Calculated properties

At the DFT (r2SCAN) level, V2Ga5 [P4/mbm] shows a max. atomic moment of 1.74 μB, a net magnetization of 0.00 T, an absolute DOS spin polarization at EF of 0.00 % and a min(E_non-FM) − EFM of -125 meV per magnetic atom.

According to DFT (r2SCAN), Mn2ScO6 [P42/mnm] has a max. atomic moment of 2.36 μB, a net magnetization of 0.13 T and a min(E_non-FM) − EFM of -62 meV per magnetic atom.

According to DFT (r2SCAN), CaLaMnNbO6 [P21] has a max. atomic moment of 4.10 μB, a net magnetization of 0.00 T and a min(E_non-FM) − EFM of -10 meV per magnetic atom.

According to DFT (r2SCAN), Ti3Pt2Zn [P-3m1] has a max. atomic moment of 1.12 μB, a net magnetization of 0.00 T, an absolute DOS spin polarization at EF of 0.00 % and a min(E_non-FM) − EFM of -23 meV per magnetic atom.

According to r²SCAN+U, Ba3MnO5 [I4/mcm] has a max. atomic moment of 2.36 μB, a net magnetization of 0.00 T and a min(E_non-FM) − EFM of -3 meV per magnetic atom.

According to DFT (r2SCAN), YCo3 [R-3m] has a max. atomic moment of 1.87 μB, a net magnetization of 0.80 T, an absolute DOS spin polarization at EF of 51 % and a min(E_non-FM) − EFM of 62 meV per magnetic atom. Experiment gives YCo3 (R-3m) an ordered moment of 0.4 μB (single crystal, for Co, polarised neutron diffraction) and a saturation moment per atom of 0.3125 μB (polycrystal, 4.2 K, magnetisation isotherms to 10 T).

According to DFT (r2SCAN), lithiated spinel LiTiO2 has a max. atomic moment of 0.51 μB, a net magnetization of 0.00 T, an absolute DOS spin polarization at EF of 0.00 % and a min(E_non-FM) − EFM of -8 meV per magnetic atom.

According to DFT (r2SCAN), Ho2V2C3 [C2/m] (remark: 4f moments left out) has a max. atomic moment of 0.68 μB, a net magnetization of 0.00 T, an absolute DOS spin polarization at EF of 0.00 % and a min(E_non-FM) − EFM of -5 meV per magnetic atom.

At the DFT (r2SCAN) level, FeCr2S4 (iron chromium sulfide) [C2/m] (remark: the magnetic order is undecided) shows a max. atomic moment of 3.35 μB, a net magnetization of 0.20 T and a min(E_non-FM) − EFM of -66 meV per magnetic atom. In experiments on FeCr2S4 (Fd-3m), the ordered moment is 4.2 μB (for Fe, at 4.2 K, by neutron diffraction, on a powder). In experiments on FeCr2S4 (spinel, Fd-3m), the saturation moment per atom is 0.214 μB.

At the DFT (r2SCAN) level, FeGa [P4/mmm] shows a max. atomic moment of 2.61 μB, a net magnetization of 0.00 T, an absolute DOS spin polarization at EF of 0.00 % and a min(E_non-FM) − EFM of -134 meV per magnetic atom.

At the DFT (r2SCAN) level, MnCoAl5 [P4/mmm] (remark: the magnetic order is undecided) shows a max. atomic moment of 3.48 μB, a net magnetization of 0.39 T, an absolute DOS spin polarization at EF of 6 % and a min(E_non-FM) − EFM of 2 meV per magnetic atom.

According to r²SCAN+U, Co2P3O10 [P-1] has a max. atomic moment of 2.92 μB, a net magnetization of 0.00 T and a min(E_non-FM) − EFM of -13 meV per magnetic atom.

According to r²SCAN+U, Ca2MnTiO6 [P21/c] has a max. atomic moment of 2.55 μB, a net magnetization of 0.00 T and a min(E_non-FM) − EFM of -8 meV per magnetic atom.

According to DFT (r2SCAN), perovskite PrRuO3 (remark: 4f moments left out) has a max. atomic moment of 0.57 μB, a net magnetization of 0.00 T and a min(E_non-FM) − EFM of -4 meV per magnetic atom.

At the DFT (r2SCAN) level, Ca3Ga3Sn2O12 [Ia-3d] (remark: the magnetic order is undecided) shows a max. atomic moment of 0.08 μB, a net magnetization of 0.05 T, an absolute DOS spin polarization at EF of 94 % and a min(E_non-FM) − EFM of 3 meV per magnetic atom.

According to DFT (r2SCAN), Y5Ge2O12 [C2/m] has a max. atomic moment of 0.13 μB, a net magnetization of 0.05 T, an absolute DOS spin polarization at EF of 99 % and a min(E_non-FM) − EFM of 6 meV per magnetic atom.